DFT results

As measured, BaO (Fm-3m) has a highest zone-centre phonon of 146 cm⁻¹ (infrared TO mode). Calculations on barium oxide in F-43m, no. 216 with r²SCAN, harmonic yield a r2SCAN frequency of the lowest optical mode at Γ (negative values denote imaginary frequencies) of 263 cm-1, a highest Γ-point phonon frequency without LO-TO splitting (r2SCAN) of 263 cm-1, a r2SCAN minimum phonon frequency ω_min over cell-doubling modes (< 0 if imaginary) of 41 cm-1, a most negative vibrational frequency with the r2SCAN meta-GGA (0 if all frequencies are real) of 0 cm-1, a maximum phonon wavenumber at the r2SCAN level of 425 cm-1 and an average phonon frequency ⟨ω⟩ calculated with r2SCAN of 189 cm-1.
With r²SCAN, harmonic, we obtain for Li4MgMnN4 in Pmmn, no. 59 a r2SCAN frequency of the lowest optical mode at Γ (negative values denote imaginary frequencies) of 153 cm-1, a highest Γ-point phonon frequency without LO-TO splitting (r2SCAN) of 858 cm-1, a r2SCAN minimum phonon frequency ω_min over cell-doubling modes (< 0 if imaginary) of 90 cm-1, a most negative vibrational frequency with the r2SCAN meta-GGA (0 if all frequencies are real) of 0 cm-1, a maximum phonon wavenumber at the r2SCAN level of 866 cm-1 and an average phonon frequency ⟨ω⟩ calculated with r2SCAN of 432 cm-1.
Calculations on LuCo2Tl in Pmma, no. 51 with r²SCAN, harmonic yield a r2SCAN frequency of the lowest optical mode at Γ (negative values denote imaginary frequencies) of -75 cm-1, a highest Γ-point phonon frequency without LO-TO splitting (r2SCAN) of 285 cm-1, a r2SCAN minimum phonon frequency ω_min over cell-doubling modes (< 0 if imaginary) of -76 cm-1, a most negative vibrational frequency with the r2SCAN meta-GGA (0 if all frequencies are real) of -76 cm-1 and a maximum phonon wavenumber at the r2SCAN level of 291 cm-1.
Calculations on NbO2F in R-3m with r²SCAN, harmonic yield a r2SCAN frequency of the lowest optical mode at Γ (negative values denote imaginary frequencies) of -51 cm-1, a highest Γ-point phonon frequency without LO-TO splitting (r2SCAN) of 1026 cm-1, a r2SCAN minimum phonon frequency ω_min over cell-doubling modes (< 0 if imaginary) of -60 cm-1, a most negative vibrational frequency with the r2SCAN meta-GGA (0 if all frequencies are real) of -60 cm-1 and a maximum phonon wavenumber at the r2SCAN level of 1037 cm-1.
Calculations on calcium metaborate in P21/c, no. 14 with r²SCAN, harmonic yield a r2SCAN frequency of the lowest optical mode at Γ (negative values denote imaginary frequencies) of 82 cm-1, a highest Γ-point phonon frequency without LO-TO splitting (r2SCAN) of 1157 cm-1, a r2SCAN minimum phonon frequency ω_min over cell-doubling modes (< 0 if imaginary) of 79 cm-1, a most negative vibrational frequency with the r2SCAN meta-GGA (0 if all frequencies are real) of 0 cm-1, a maximum phonon wavenumber at the r2SCAN level of 1184 cm-1 and an average phonon frequency ⟨ω⟩ calculated with r2SCAN of 592 cm-1.
Calculations on CsCuHfS3 in Cmcm, no. 63 with r²SCAN, harmonic yield a r2SCAN frequency of the lowest optical mode at Γ (negative values denote imaginary frequencies) of 46 cm-1, a highest Γ-point phonon frequency without LO-TO splitting (r2SCAN) of 346 cm-1, a r2SCAN minimum phonon frequency ω_min over cell-doubling modes (< 0 if imaginary) of 28 cm-1, a most negative vibrational frequency with the r2SCAN meta-GGA (0 if all frequencies are real) of 0 cm-1, a maximum phonon wavenumber at the r2SCAN level of 346 cm-1 and an average phonon frequency ⟨ω⟩ calculated with r2SCAN of 175 cm-1.
Calculations on boron sulfide in P1, no. 1 with r²SCAN, harmonic yield a r2SCAN frequency of the lowest optical mode at Γ (negative values denote imaginary frequencies) of 18 cm-1, a highest Γ-point phonon frequency without LO-TO splitting (r2SCAN) of 1026 cm-1, a r2SCAN minimum phonon frequency ω_min over cell-doubling modes (< 0 if imaginary) of 3 cm-1, a most negative vibrational frequency with the r2SCAN meta-GGA (0 if all frequencies are real) of 0 cm-1, a maximum phonon wavenumber at the r2SCAN level of 1032 cm-1 and an average phonon frequency ⟨ω⟩ calculated with r2SCAN of 426 cm-1.
With r²SCAN, harmonic, we obtain for keutschite (AgCu2AsS4) a r2SCAN frequency of the lowest optical mode at Γ (negative values denote imaginary frequencies) of 37 cm-1, a highest Γ-point phonon frequency without LO-TO splitting (r2SCAN) of 345 cm-1, a r2SCAN minimum phonon frequency ω_min over cell-doubling modes (< 0 if imaginary) of 42 cm-1, a most negative vibrational frequency with the r2SCAN meta-GGA (0 if all frequencies are real) of 0 cm-1, a maximum phonon wavenumber at the r2SCAN level of 365 cm-1 and an average phonon frequency ⟨ω⟩ calculated with r2SCAN of 186 cm-1.